Task: estimate the DFT (r2SCAN) result for Cd5Sn3Ge2N10 (I-4).
Answer: computed E<sub>gap</sub> 0.36 eV

Task: estimate the hybrid DFT (HSE06) result for TiSnO3 (R-3).
Answer: computed E<sub>gap</sub> 2.51 eV
When TiSnO3 (R-3) is measured, the band gap is 1.82 eV (powder, diffuse reflectance).

Task: estimate the hybrid DFT (HSE06) result for Bi10Ge4O23 (P1).
Answer: computed E<sub>gap</sub> 3.11 eV

Q: What does r2SCANh give for Ag<sub>23</sub>PbCdO<sub>32</sub>P<sub>7</sub> (P1)?
A: The computed E<sub>gap</sub> is 1.12 eV.